Simulation summary

Q: What does DFT-r2SCAN give for Al2 Ga1 Sb3 (P3m1, No. 156) (at 4 GPa)?
A: The dilatation ΔV/V is -6.102 %.

Task: estimate the r²SCAN+SOC result for Li4 S6 Si1 Sn1 (Cm, No. 8) (remark: doubtful).
Answer: orientationally averaged effective hole mass (harmonic average) 1.544 m_0

Task: estimate the DFT-HSE06 result for Al2 As5 B2 Ga1 (R3m, No. 160).
Answer: computed band-gap energy 1.06 eV

Q: What does OFR2 give for Al3 Mo1 Ti4 (I4/mmm, No. 139)?
A: The formation enthalpy is -0.37 eV/atom.

Q: What does DFT-r2SCAN give for barium zirconium sulfide (C2/m, No. 12) (remark: without LO-TO splitting)?
A: The top zone-centre optical mode is 366 cm⁻¹.

Task: estimate the PET-MAD-S 1.6 (machine-learned potential) result for H4 K1 Pt2 Rb3 (P$\bar{4}$m2, No. 115) (-2.4% uniaxial deformation along [100]).
Answer: volume 25.2 Å^3/atom

Q: What does PBEsol+U give for rutile vanadium dioxide (P4$_{2}$/mnm, No. 136)?
A: The volume is 9.9 Å^3/atom.
As measured, it has a volume of 9.77 Å³/atom (diffraction).

Task: estimate the optB86b-vdW result for Hf1 Te6 Ti1 Zr1 (R3, No. 146) (remark: doubtful: it includes the strain energy of another functional's geometry).
Answer: formation enthalpy -0.80 eV/atom

Task: estimate the DFT-PBEsol result for Cd1 Li2 Se4 Sn1 (I$\bar{4}$2m, No. 121).
Answer: maximum zone-centre vibrational frequency of the computational cell 358.3 cm⁻¹

Q: What does HSE06+BSE give for MgInAlO4 (R3m) (+1% uniaxial strain along [0001])?
A: The refractive index at λ = 589 nm from the Bethe–Salpeter equation is 1.899.

Q: What does r²SCAN+D3(BJ) give for Al1 In1 S1 Se1 (Pm, No. 6) (remark: doubtful)?
A: The electron band mass is 0.52 m_0.

Q: What does DFT-r2SCAN give for Al1 N2 Sc1 (R3m, No. 160) (at 6 GPa) (remark: without LO-TO splitting)?
A: The top zone-centre optical mode is 737 cm⁻¹.

Task: estimate the r²SCAN+D3(BJ)-ATM+SOC result for Au1 Cl1 I2 Rb4 (P2/m, No. 10) (constrained to the Cs$_{4}$AuI$_{2}$Cl lattice).
Answer: computed band-gap energy 3.54 eV

Q: What does PET-OMat-S (machine-learned potential) give for Ag1 Ga1 Ni2 (I4/mmm, No. 139)?
A: The softest optical mode frequency at q = 0 (negative if unstable) is 138.2 cm⁻¹.

Task: estimate the PET-OMat-S+D3(BJ) (machine-learned potential) result for VSbO5 (P4/nmm).
Answer: volume 13.6 Å^3/atom

Task: estimate the DFT-PBEsol result for Se5 Te2 Zn7 (R3m, No. 160).
Answer: softest optical mode frequency at q = 0 (negative if unstable) 25.67 cm⁻¹, isotropic average of the lattice thermal conductivity tensor at 300 K 10.35 W/(m·K), phonon thermal conductivity κ$_{ph}$ in the plane normal to c at 300 K 11.00 W/(m·K) and average lattice thermal conductivity of the isotopically pure crystal at 300 K 10.74 W/(m·K)

Task: estimate the HISS+SOC result for Ag1 S2 Sc1 (R$\bar{3}$m, No. 166).
Answer: computed smallest valence-to-conduction band gap at the same k-point 3.408 eV

Task: estimate the DFT (LDA) result for B3 C1 Hf4 (P4/mmm, No. 123).
Answer: formation enthalpy -0.57 eV/atom

Task: estimate the DFT-PBEsol result for La4 O9 Sr3 (R3, No. 146).
Answer: volume 18.2 Å^3/atom

Q: What does EAM (force field) give for CuPt-type PdAg?
A: The maximum zone-centre vibrational frequency of the computational cell is 170.6 cm⁻¹.

Q: What does PET-OMAD-S+D3(BJ) (machine-learned potential) give for Bi1 F5 N2 (Immm, No. 71)?
A: The volume is 18.2 Å^3/atom.

Task: estimate the SevenNet-0 (machine-learned potential) result for Hf2 N3 Y1 (P$\bar{3}$m1, No. 164) (-2% uniaxial deformation along [0001]) (remark: without LO-TO splitting).
Answer: top zone-centre optical mode 434 cm⁻¹

Q: What does DFT-PBEsol give for Pd3 Ti2 Zn6 Zr1 (Imm2, No. 44)?
A: The softest optical mode frequency at q = 0 (negative if unstable) is 35.74 cm⁻¹.

Task: estimate the r²SCAN+D3(BJ) result for Pt1 S6 Sn1 Ti1 (P3m1, No. 156) (constrained to the HfSnPtS$_{6}$ lattice).
Answer: softest optical mode frequency at q = 0 (negative if unstable) 20.41 cm⁻¹

Task: estimate the rVV10 result for Br2 Hf1 Se2 (C2/m, No. 12).
Answer: Voigt–Reuss–Hill shear modulus 14.49 GPa, Young's modulus (Voigt–Reuss–Hill average) 36.78 GPa and ν$_{H}$ 0.269

Q: What does DFT-PBEsol give for Ge4 S4 Se1 Sn2 Te1 (Cm, No. 8) (-1.5% biaxial strain parallel to (001), zero out-of-plane strain)?
A: The mean nearest-neighbour (NN) spacing is 2.656 Å, the shortest Ge nearest-neighbour distance is 2.567 Å and the maximum first-shell bond length around germanium is 2.945 Å.

Task: estimate the rVV10 result for AlPd3 (R-3m).
Answer: computed band-gap energy 0.00 eV

Q: What does TPSS give for O1 Ti6 (P$\bar{3}$1m, No. 162)?
A: The volume is 15.0 Å^3/atom.
Experimentally, it has a volume of 15.43 Å³/atom (diffraction).

Task: estimate the DFT-HSE06 result for MgZr4Ag (P4/mmm) (on the lattice of MgZr4Cu).
Answer: computed band-gap energy 0.00 eV

Q: What does AM05 give for Ga1 Ni2 Pd1 (P4/mmm, No. 123) (+0.8% (110) biaxial strain)?
A: The electronic density of states near the Fermi level (within about 0.2 eV) is 0.963 states/eV per atom, the average v$_{F}$ is 2.483 10⁵ m/s, the spin polarisation near the Fermi level is -40.41 %, the largest atomic spin magnetic moment is 0.331 μB, the E$_{strained}$ − E$_{unstrained}$ is 1.452 meV atom⁻¹ and the mean in-plane normal stress in the tension-positive convention is 2.701 GPa.

Q: What does N12-SX give for magnesium boron nitride (P4/mmm, No. 123) (-1% (001) biaxial strain)?
A: The computed band-gap energy is 1.52 eV.

Task: estimate the DFT (LDA) result for Sc2SbTe (R-3m) (remark: without LO-TO splitting).
Answer: top zone-centre optical mode 231 cm⁻¹